GeC (space group No. 194) was studied in HSE06@PBE, where its calculated minimum vertical band gap equals 1.080 eV.
perovskite BaZrS3 (space group Pnma) (-3% biaxial strain in the (010) plane) was studied in HSE06@PBE, where its calculated minimum vertical band gap equals 1.877 eV. Experimentally, unstrained BaZrS3 (Pnma) has a band gap of 1.94 eV (powder).
Within hybrid DFT (HSE06), In8P3As5 (space group No. 6) (Pm order with 46% unlike pairs) is found to have a calculated minimum vertical band gap of 0.712 eV.
Within hybrid DFT (HSE06), a nanosheet of zirconium hafnium sulfide (ZrHf3S8) is found to have a calculated minimum vertical band gap of 2.073 eV.